We ran DFT (LDA) on nordenskiöldine (CaB2SnO6) and found that its calculated band gap is 3.8 eV.
In the lab, Cs2ZrCl6 (Fm-3m) shows a density of 3.33 g/cm³ (cubic) and a = 10.41 Å (J1_1 (K2PtCl6 type)). When vacancy-ordered double perovskite caesium zirconium chloride is calculated with DFT (r2SCAN), the ρ_calc is 3.283 g cm⁻³, the mean NN distance is 2.751 Å, the cell length a is 10.48 Å and the ⟨d⟩ from the Zr site to its 6 NNs is 2.477 Å.
Experiment gives SiC (R3m) a volume of 10.33 Å³/atom (diffraction). We ran DFT (PBEsol) on orthorhombic carborundum (SiC) (Imm2, orthorhombic) and found that its atomic volume is 11 A^3/atom.
In experiments on Nb (Im-3m) at ambient pressure, the bulk modulus is 170 GPa (polycrystal, 293 K). We ran DFT (PBEsol) on cubic columbium (Nb) (Im-3m, cubic) (at 8 GPa) and found that its bulk modulus K is 211 GPa.